Computed values

Calculations on orthorhombic-I ZrO2 [Pbca] with HISS yield a calculated smallest direct gap of 6.407 eV. Experimentally, ZrO2 (monoclinic, P21/c) has a smallest direct gap of 5.3 eV (electron energy loss spectroscopy).
With DFT (r2SCAN), we obtain for Zr₂Se [P6₃/mmc] (+1.5% biaxial strain in the (11-20) plane) (remark: without LO-TO splitting) a highest zone-center phonon of 229 cm-1.
Calculations on Sc2O2S [P-3m1] (+3% biaxial strain in the (0001) plane) with mBJ yield a calculated smallest direct gap of 3.861 eV.
Calculations on ZnCsP [P6₃/mmc] with DFT (r2SCAN) yield a density of 4.481 g/cm³, a mean distance to the nearest neighbour of 2.830 Å, a lattice constant a of 4.096 Å, a lattice constant c of 11.70 Å and a mean distance from the Cs site to its 12 nearest neighbours of 3.760 Å.
With OFR2, we obtain for InAg₂La [Fm3̄m] a formation energy of -0.39 eV/atom.
With DFT-PBEsol, we obtain for AlRh₂Mo [P4/mmm] a volume of 13.7 Å³/atom.
Calculations on InSc₂N₃ [P3̄m1] with DFT-PBEsol yield a volume of 11.7 Å³/atom.
With DFT-PBEsol, we obtain for CaMg₂BN₃ [P6₃/mmc] (-1.5% biaxial strain in the (0001) plane, other dimensions held) a density of states within about 0.4 eV of the Fermi level of 0.198 states/eV per atom, an energy relative to the unstrained cell of 4.104 meV/atom and a mean in-plane stress, positive in tension of -3.204 GPa.
With AM05, we obtain for Cr₂MnTe₄ [P1̄] a density of states within about 0.4 eV of the Fermi level of 0.577 states/eV per atom and a largest spin moment on one atom of 3.629 μB.
Calculations on Al₅GaN₆ [P31m] with DFT (r2SCAN) yield a transverse speed of sound in a polycrystal of 5.865 km/s and an elastic Debye temperature of 882.8 K.
Calculations on VAg₃S₃Se [R3m] with DFT (r2SCAN) yield a hole mass (harmonic mean over directions) of 0.717 m_e.
With PET-OMat-S (machine-learned potential), we obtain for HgCd₆Te₇ [R3m] a bulk modulus of 34 GPa.